Calculated properties

Na2HgO2 (I4/mmm), +1.6% biaxial strain in the (001) plane
functional: GLLB-SC
remark: doubtful
directionally averaged hole effective mass (harmonic mean): 3.479 mₑ

O$_4$Se$_2$Ti$_3$ (C2), (001) plane strained biaxially by -1.5%
functional: PBE0
calculated direct band gap: 3.098 eV

C$_2$Ge$_2$TaZr$_3$ (Cmm2)
functional: r2SCAN
density of states N(E) averaged over approximately E$_F$ ± 0.2 eV: 0.449 states/eV per atom

ordered Cu$_2$Sn$_{0.5}$Si$_{0.5}$O$_4$ (P2/m)
functional: PBE
unit cell dimension a: 5.180 Å
length of lattice vector b: 2.934 Å
cell length c: 9.902 Å
density: 5.869 g cm⁻³
average nearest-neighbor distance ⟨d$_{NN}$⟩: 1.908 Å
angle β between the conventional lattice vectors a and c: 95.92 degrees

rock-salt ZrN (Fm-3m), +2.4% biaxial strain in the (001) plane, other dimensions held
functional: PBEsol
density of states N(E) averaged over approximately E$_F$ ± 0.2 eV: 0.344 states/eV per atom
Fermi-surface average of v$_F$: 9.804 10⁵ m/s
strain energy E$_s$: 27.28 meV atom⁻¹
avg. in-plane stress (+ = tension): 14.34 GPa

ordered Ga$_{0.5}$Al$_{0.5}$Sb (P$\bar{4}$m2), uniaxially strained by +3% along [110]
functional: PET-OMat-S (machine-learned potential)
V/N: 30.5 A^3/atom

Ge2C3 (R-3m)
functional: r2SCAN
density of states N(E) averaged over approximately E$_F$ ± 0.2 eV: 0.156 states/eV per atom

C$_2$HfSi (P6$_3$mc)
functional: PBE
remark: doubtful
directionally averaged hole effective mass (harmonic mean): 1.161 mₑ

LaScO3 (R-3c), at 4 GPa
functional: HSEsol
calculated VBM–CBM gap: 5.80 eV
measured: LaScO3 (Pnma) at ambient pressure: band gap = 6.0 eV (onset of optical conductivity)

PtRh (R$\bar{3}$m), (0001) plane strained biaxially by +0.8%
functional: LDA
density of states N(E) averaged over approximately E$_F$ ± 0.2 eV: 1.661 states/eV per atom
Fermi-surface average of v$_F$: 4.317 10⁵ m/s

Bi$_2$O$_2$Se (I4/mmm)
functional: HSE06
calculated direct band gap: 2.233 eV

Ca$_2$FeNbO$_6$ (P4/mmm)
functional: PBEsol
remark: doubtful
maximum local spin moment: 2.189 μB

N$_3$Ti$_2$Zr (C2/c)
functional: r2SCAN
formation energy from the elements: -1.93 eV per atom

LiO$_3$Ta (Cmcm)
functional: r2SCAN
V/N: 14.0 A^3/atom
measured: LiO3Ta (R3c): volume = 10.57 Å³/atom (293 K, diffraction)

CoMnNiPt (Pmm2), under biaxial strain of +1% in the (100) plane, other dimensions fixed
functional: LDA
density of states N(E) averaged over approximately E$_F$ ± 0.2 eV: 1.288 states/eV per atom
Fermi-surface average of v$_F$: 2.101 10⁵ m/s
spin polarisation near the Fermi level: -9.09 %
maximum local spin moment: 3.183 μB

hexagonal BiNa$_3$ (P6$_3$/mmc)
functional: PBEsol
V/N: 30.5 A^3/atom

CsO$_6$W$_2$ (Fd$\bar{3}$m), (001) plane strained biaxially by +1%
functional: PW91
calculated VBM–CBM gap: 0.00 eV

OPt$_2$Te, sheet
functional: PET-OMat-S (machine-learned potential)
remark: without LO-TO splitting
highest Γ-point phonon frequency: 306 cm-1

SnSiO4 (C2), -1.5% biaxial strain in the (100) plane
functional: PBE
strain energy E$_s$: 1.816 meV atom⁻¹
avg. in-plane stress (+ = tension): -0.767 GPa

Al$_2$NiRu (P4/mmm), uniaxially strained by +0.8% along [001]
functional: RPBE
remark: without LO-TO splitting
highest Γ-point phonon frequency: 358 cm-1

CuNi$_3$P$_{10}$Sn (R3m)
functional: PBE
unit cell dimension a: 7.053 Å
cell length c: 17.67 Å

Cd$_2$Cl$_6$Zn, sheet, in-plane ε$_{xx}$ = ε$_{yy}$ = +3.6%
functional: HSE06
calculated direct band gap: 5.706 eV

Y2GaAlN4 (Imma), Imma order with 46% unlike pairs
functional: AM05
remark: doubtful: it includes the strain energy of another functional's geometry
ΔE relative to the P2/m configuration: 8.037 meV atom⁻¹

CsF$_7$HfMn (Cmcm)
functional: PBE+U
unit cell dimension a: 6.713 Å
length of lattice vector b: 11.46 Å
cell length c: 8.456 Å